C16H8N2 (P-1): theory against experiment

Volume: expt.: 10.38 Å³/atom (103 K, diffraction) | calculated: r²SCAN+rVV10 10 Å³/atom; HSE06+D3 10.53 Å³/atom; r²SCAN+D4 10.21 Å³/atom; r²SCAN+D3(BJ) 10.1 Å³/atom; rVV10 10.12 Å³/atom; PET-OMat-S+D3(BJ) (machine-learned potential) 10.03 Å³/atom; HSE06+D3(BJ) 10.16 Å³/atom; PET-MAD-S 1.6+D3(BJ) (machine-learned potential) 10.39 Å³/atom